SevenNet-0 (machine-learned potential) run on MgCN2 (space group R-3m), +1.5% biaxial strain in the (0001) plane finished: average volume per atom = 11.5 Å³/atom
GGA-PBEsol run on half-Heusler PtTiGe, at a pressure of 5 GPa finished: average volume per atom = 16.8 Å³/atom
r²SCAN+rVV10 run on AgRuNb₂ (space group P4/mmm) finished: average volume per atom = 16.2 Å³/atom
r²SCAN run on Mo₄S₇Te (space group R3m) finished: average volume per atom = 19.3 Å³/atom
PET-OMat-S (machine-learned potential) run on Sn₂Al₂Se₃S (space group Fmm2), -4.5% uniaxial strain parallel to [010] finished: average volume per atom = 25.9 Å³/atom
TM run on InBa₃O (space group Pm3̄m), (001)-plane biaxial strain: +3% finished: average volume per atom = 33.6 Å³/atom
MACE-MPA-0 (machine-learned potential) run on Cu₄ZrHf (space group F4̄3m) finished: average volume per atom = 15.1 Å³/atom
r²SCAN+rVV10 run on SnGaSe₃ (space group P3̄1m), (0001)-plane biaxial strain: +1.5% finished: average volume per atom = 26.4 Å³/atom
GGA-PBEsol run on GaNaSeTe (space group I2₁2₁2₁) finished: average volume per atom = 29.1 Å³/atom
GGA-PBEsol run on Zn₄YCa (space group F4̄3m) finished: average volume per atom = 18.6 Å³/atom
optB88-vdW run on TlK₂AsCl₆ (space group R3) finished: average volume per atom = 31.3 Å³/atom
GFN1-xTB (tight binding) run on aluminum arsenide, (110)-plane biaxial strain: -0.75% finished: average volume per atom = 21.5 Å³/atom [lab value: unstrained AlAs (F-43m): volume 22.67 Å³/atom (diffraction)]